DFT results

Q: What does PBEsol give for O2-lithium cobalt oxide [No. 186] (ε_biax = -2.25% in the (0001) plane) (remark: doubtful)?
A: The relative permittivity εr (electronic contribution, averaged over directions) is 8.570 and the n_avg (long-wavelength limit, mean over directions) is 2.928.

Q: What does PBE+D3 give for KCaCO3F [No. 187] (ε_biax = -2.4% in the (0001) plane)?
A: The relative permittivity εr (electronic contribution, averaged over directions) is 2.467, the n_avg (long-wavelength limit, mean over directions) is 1.571 and the birefringence n∥ − n⊥ relative to the optic axis is -0.133.

Q: What does PBEsol+D3(BJ) give for cubic perovskite cesium magnesium fluoride?
A: The relative permittivity εr (electronic contribution, averaged over directions) is 2.502, the n_avg (long-wavelength limit, mean over directions) is 1.582 and the birefringence n∥ − n⊥ relative to the optic axis is 0.000.

Q: What does PW91 give for half-Heusler HfPtGe [No. 216] (remark: doubtful)?
A: The relative permittivity εr (electronic contribution, averaged over directions) is 17.78 and the n_avg (long-wavelength limit, mean over directions) is 4.216.

Q: What does PBEsol give for zinc-blende CdTe [F-43m] (at 2 GPa) (remark: doubtful)?
A: The relative permittivity εr (electronic contribution, averaged over directions) is 9.086.
When CdTe (F-43m) at ambient pressure is measured, the electronic permittivity is 7.1.

Q: What does PBE give for vacancy-ordered double perovskite cesium tellurium iodide?
A: The relative permittivity εr (electronic contribution, averaged over directions) is 4.801, the n_avg (long-wavelength limit, mean over directions) is 2.191 and the birefringence n∥ − n⊥ relative to the optic axis is 0.000.

Task: estimate the PBEsol result for ordered AlP0.6As0.4 [No. 119] (biaxially strained by -2.25% in the (110) plane, cell otherwise fixed) (remark: doubtful).
Answer: relative permittivity εr (electronic contribution, averaged over directions) 8.658 and n_avg (long-wavelength limit, mean over directions) 2.942

Task: estimate the BLYP result for LaAgO2 [No. 194] (at 10 GPa).
Answer: relative permittivity εr (electronic contribution, averaged over directions) 4.717, n_avg (long-wavelength limit, mean over directions) 2.172 and birefringence n∥ − n⊥ relative to the optic axis -0.037

Task: estimate the PBEsol result for YSc2InN4 [No. 119] (ε_[110] = -2%, uniaxial) (remark: doubtful).
Answer: relative permittivity εr (electronic contribution, averaged over directions) 10.82 and n_avg (long-wavelength limit, mean over directions) 3.290

Q: What does r2SCAN+D3(BJ)-ATM give for NaBiZr2O6 [R3] (+2% biaxial strain in the (10-10) plane)?
A: The relative permittivity εr (electronic contribution, averaged over directions) is 4.684 and the n_avg (long-wavelength limit, mean over directions) is 2.164.

Q: What does PBEsol+D3(BJ) give for βII-lithium orthovanadate?
A: The relative permittivity εr (electronic contribution, averaged over directions) is 3.240 and the n_avg (long-wavelength limit, mean over directions) is 1.800.

Task: estimate the PBEsol result for tetragonal lead titanate [No. 99] (ε_biax = +1% in the (001) plane).
Answer: relative permittivity εr (electronic contribution, averaged over directions) 6.295, n_avg (long-wavelength limit, mean over directions) 2.509 and birefringence n∥ − n⊥ relative to the optic axis -0.076
Experiment gives unstrained PbTiO3 (P4mm) an electronic permittivity of 7 (300 K). Experiment gives unstrained PbTiO3 (tetragonal, P4mm) a refractive index of 2.75 (at 589 nm).

Q: What does PBE give for SnS2 [Fd-3m] (+1% biaxial strain in the (001) plane) (remark: doubtful)?
A: The relative permittivity εr (electronic contribution, averaged over directions) is 6.985.
In the lab, unstrained SnS2 (P-3m1) shows an electronic permittivity of 7.6 (in the basal plane, infrared reflectivity).

Q: What does PBE+D4 give for monoclinic sodium hydroxide (ε_biax = +2% in the (001) plane)?
A: The relative permittivity εr (electronic contribution, averaged over directions) is 2.396 and the n_avg (long-wavelength limit, mean over directions) is 1.548.
Measurements on unstrained NaOH (orthorhombic, Cmcm) find a refractive index of 1.472 (at 589 nm, greatest principal value).

Task: estimate the PBEsol result for TlCl [Pm-3m].
Answer: relative permittivity εr (electronic contribution, averaged over directions) 5.873, n_avg (long-wavelength limit, mean over directions) 2.423 and birefringence n∥ − n⊥ relative to the optic axis 0.000
Experiment gives TlCl (Pm-3m) an electronic permittivity of 5.1 (table mostly at 300 K) and a refractive index of 2.2 (at 750 nm).

Task: estimate the r2SCAN+D3(BJ)-ATM result for La2GeSiO7 [Cm] (on the lattice of In2GeSiO7).
Answer: relative permittivity εr (electronic contribution, averaged over directions) 3.708 and n_avg (long-wavelength limit, mean over directions) 1.926

Task: estimate the PBE result for ordered Al0.5Ga0.5N [No. 166] (lattice fixed to that of ScGaN2) (remark: doubtful).
Answer: relative permittivity εr (electronic contribution, averaged over directions) 8.180 and n_avg (long-wavelength limit, mean over directions) 2.860
In the lab, Al0.5Ga0.5N (alloy, P63mc) shows an electronic permittivity of 4.4 (film, in the basal plane, infrared ellipsometry).

Task: estimate the PBE+D3(BJ) result for SnCdS2 [No. 8] (lattice fixed to that of SnZnS2) (remark: doubtful).
Answer: relative permittivity εr (electronic contribution, averaged over directions) 11.31 and n_avg (long-wavelength limit, mean over directions) 3.363

Task: estimate the PBE result for wurtzite zinc oxide [No. 186] (uniaxially strained by +1% along [0001], zero transverse strain) (remark: doubtful).
Answer: relative permittivity εr (electronic contribution, averaged over directions) 5.753
Measurements on unstrained ZnO (P63mc) find an electronic permittivity of 3.7 (optical frequencies).

Q: What does PBE give for InGaAlP3 [No. 156] (+1.5% shear, axes [0001] and [11-20]) (remark: doubtful)?
A: The relative permittivity εr (electronic contribution, averaged over directions) is 10.08 and the n_avg (long-wavelength limit, mean over directions) is 3.175.

Task: estimate the PBE result for greenockite (cadmium sulfide) (ε_biax = -2.4% in the (0001) plane) (remark: doubtful).
Answer: relative permittivity εr (electronic contribution, averaged over directions) 6.132 and n_avg (long-wavelength limit, mean over directions) 2.476
Experiment gives unstrained CdS (wurtzite, P63mc) an electronic permittivity of 5.31 and a refractive index of 2.529.

Task: estimate the LDA result for α-LiAlO2 [R-3m].
Answer: relative permittivity εr (electronic contribution, averaged over directions) 3.115, n_avg (long-wavelength limit, mean over directions) 1.765 and birefringence n∥ − n⊥ relative to the optic axis -0.054
In the lab, LiAlO2 (phase not stated) shows a refractive index of 1.624 (at 589 nm, in the basal plane).

Task: estimate the PBEsol result for Zn3SeTe2 [I-4m2] (+2.4% uniaxial strain along [001]) (remark: doubtful).
Answer: relative permittivity εr (electronic contribution, averaged over directions) 8.717

Task: estimate the PBEsol result for wurtzite aluminum antimonide [No. 186] (remark: doubtful).
Answer: relative permittivity εr (electronic contribution, averaged over directions) 11.73 and n_avg (long-wavelength limit, mean over directions) 3.426
Measurements on AlSb (F-43m) find a refractive index of 3.2 (optical region). Measurements on AlSb (zincblende, F-43m) find an electronic permittivity of 10.24 (from refractive index).